stannite Cu2CdSiTe4 in I-42m, +3% biaxial strain in the (110) plane by r²SCAN → lowest optical phonon at the zone centre (negative if imaginary) 46.03 cm⁻¹
trigonal CsKNa$_{2}$Te$_{2}$ in P$\bar{3}$m1 by GGA-PBEsol → lowest optical phonon at the zone centre (negative if imaginary) 43.40 cm⁻¹, mean electronic relative permittivity 4.448, mean lattice thermal conductivity at 300 K 0.489 W/(m K), lattice thermal conductivity across the c axis at 300 K 0.581 W/(m K), lattice thermal conductivity along the c axis at 300 K 0.306 W/(m K), mean lattice thermal conductivity at 300 K with a single isotope of each element 0.490 W/(m K)
rhombohedral zirconium(IV) sulfide (ZrS$_{2}$) in R$\bar{3}$m by rev-vdW-DF2 → lowest optical phonon at the zone centre (negative if imaginary) 150.3 cm⁻¹
orthorhombic CrMo$_{2}$Ru$_{6}$Si$_{3}$ in Immm by SevenNet-0 (machine-learned potential) → lowest optical phonon at the zone centre (negative if imaginary) 20.31 cm⁻¹
rhombohedral AgH$_{3}$N$_{3}$C$_{3}$O$_{3}$Cl in R3m by GGA-PBEsol → lowest optical phonon at the zone centre (negative if imaginary) 24.95 cm⁻¹, mean electronic relative permittivity 2.836, long-wavelength refractive index (mean over directions) 1.684, birefringence (extraordinary less ordinary index) -0.265
tetragonal Fe$_{2}$CoNiPd$_{4}$P$_{4}$ in I$\bar{4}$2m, sheared by +4.5% between the [100] and [001] axes by r²SCAN → lowest optical phonon at the zone centre (negative if imaginary) 60.00 cm⁻¹
Rb2PdTeSe in Imm2 by r²SCAN → lowest optical phonon at the zone centre (negative if imaginary) 49.36 cm⁻¹, mean electronic relative permittivity 6.141, long-wavelength refractive index (mean over directions) 2.478
α-tellurium(IV) oxide, -3% biaxial strain parallel to (110), zero out-of-plane strain by r²SCAN → lowest optical phonon at the zone centre (negative if imaginary) 61.58 cm⁻¹, mean electronic relative permittivity 5.322, long-wavelength refractive index (mean over directions) 2.307 [experiment: unstrained TeO2 (P41212): refractive index = 2.26 (at 633 nm); unstrained TeO2 (alpha, tetragonal paratellurite, P41212): electronic permittivity = 5.38 (single crystal, along c, 300 K, FT-IR reflectance)]